Computed values

- BaSc2ZrO6 [P4/mmm]: PET-OMat-S (machine-learned potential) (remark: without LO-TO splitting) highest zone-center phonon frequency 806 cm-1
- fluorite-type PtAl2 [Fm-3m]: PET-OMAD-S (machine-learned potential) (remark: without LO-TO splitting) highest zone-center phonon frequency 295 cm-1
- B1 AlN, under biaxial strain of -1% in the (001) plane: MEAM (force field) (remark: without LO-TO splitting) highest zone-center phonon frequency 506 cm-1; vs measured: AlN (F-43m): highest zone-centre phonon 646 cm⁻¹ (film, infrared spectroscopic ellipsometry)
- RuAg [P4/mmm], constrained to the RuIr lattice: DFT-PBEsol (remark: without LO-TO splitting) highest zone-center phonon frequency 289 cm-1
- MgBe2P2 [P-3m1], -1.6% uniaxial strain along [11-20]: DFT (LDA) (remark: without LO-TO splitting) highest zone-center phonon frequency 547 cm-1
- Si2N2O [Cmc21], under biaxial strain of -2.4% in the (010) plane: PET-OMAD-S+D3(BJ) (machine-learned potential) (remark: without LO-TO splitting) highest zone-center phonon frequency 1078 cm-1
- TiMoAl2 [Pmmm]: MACE-MPA-0 (machine-learned potential) (remark: without LO-TO splitting) highest zone-center phonon frequency 344 cm-1
- IrCo3GeSi3 [R3], at p = 6 GPa: DFT-PBEsol (remark: without LO-TO splitting) highest zone-center phonon frequency 427 cm-1
- HfZrCr3N5 [Imm2]: PET-OMat-S (machine-learned potential) (remark: without LO-TO splitting) highest zone-center phonon frequency 609 cm-1
- CaCdSn6S8 [P-42m]: MACE-MPA-0 (machine-learned potential) (remark: without LO-TO splitting) highest zone-center phonon frequency 250 cm-1
- SrFI [P4/nmm]: DFT-PBEsol (remark: without LO-TO splitting) highest zone-center phonon frequency 289 cm-1
- cubic AgNbO3: PET-OMat-S (machine-learned potential) (remark: without LO-TO splitting) highest zone-center phonon frequency 472 cm-1
- SrMg2CO [P3m1]: SevenNet-0 (machine-learned potential) (remark: without LO-TO splitting) highest zone-center phonon frequency 530 cm-1
- Si5Ge3 [P-43m], at p = 0.5 GPa: PBE+D2 (remark: without LO-TO splitting) highest zone-center phonon frequency 482 cm-1
- HfSiC2 [P63mc]: DFT-PBEsol (remark: without LO-TO splitting) highest zone-center phonon frequency 817 cm-1
- ZnSnO3 [R32], at p = 5 GPa: DFT-PBEsol (remark: without LO-TO splitting) highest zone-center phonon frequency 666 cm-1
- wurtzite InSb [P63mc]: SevenNet-0 (machine-learned potential) (remark: without LO-TO splitting) highest zone-center phonon frequency 154 cm-1; vs measured: InSb (zincblende, F-43m): highest zone-centre phonon 179.6 cm⁻¹ (300 K, polarized micro-Raman)
- stage-1 LiC6: DFT-PBEsol (remark: without LO-TO splitting) highest zone-center phonon frequency 1429 cm-1; vs measured: highest zone-centre phonon 1595 cm⁻¹ (Raman)
- CPb3 [P-4m2]: DFT-PBE (remark: without LO-TO splitting) highest zone-center phonon frequency 444 cm-1
- KCdI3 [Pm-3m], at p = 2 GPa: DFT-PBEsol (remark: without LO-TO splitting) highest zone-center phonon frequency 152 cm-1
- CoMo2 [Fmmm]: MACE-MPA-0 (machine-learned potential) (remark: without LO-TO splitting) highest zone-center phonon frequency 201 cm-1
- NaAu3Se2 [P-3m1]: vdW-DF-cx (remark: without LO-TO splitting) highest zone-center phonon frequency 255 cm-1
- InGaO3 [R3c]: MACE-MPA-0 (machine-learned potential) (remark: without LO-TO splitting) highest zone-center phonon frequency 605 cm-1
- ε-TiH2, under biaxial strain of -1% in the (110) plane: DFT-PBEsol (remark: without LO-TO splitting) highest zone-center phonon frequency 1386 cm-1
- MoAl2 [I4/mmm]: DFT-PBE (remark: without LO-TO splitting) highest zone-center phonon frequency 303 cm-1
- CdZn3S2Se2 [P3m1], at 4 GPa: DFT-PBE (remark: without LO-TO splitting) highest zone-center phonon frequency 327 cm-1
- SiGe [R-3m], +2% [11-20] uniaxial strain: Tersoff (force field) (remark: without LO-TO splitting) highest zone-center phonon frequency 501 cm-1; vs measured: Si0.5Ge0.5 (diamond-type random alloy, Fd-3m): highest zone-centre phonon 490 cm⁻¹ (film, 300 K, Raman scattering)
- FeCoPt2 [Fm-3m]: EAM (force field) (remark: not the ground state; without LO-TO splitting) highest zone-center phonon frequency 232 cm-1
- AlBNP [P-6m2], ε_biax = +1.5% in the (0001) plane, all other strains zero: PET-OMat-S+D3(BJ) (machine-learned potential) (remark: without LO-TO splitting) highest zone-center phonon frequency 978 cm-1
- MgMnSeTe [Pmm2]: DFT (LDA) (remark: not the ground state; without LO-TO splitting) highest zone-center phonon frequency 277 cm-1
- Co2Cu [I4/mcm]: MEAM (force field) (remark: without LO-TO splitting) highest zone-center phonon frequency 361 cm-1
- anatase-type SnO2: DFT-r2SCAN (remark: without LO-TO splitting) highest zone-center phonon frequency 748 cm-1; vs measured: SnO2 (rutile, P42/mnm): highest zone-centre phonon 777 cm⁻¹ (single crystal, B2g mode)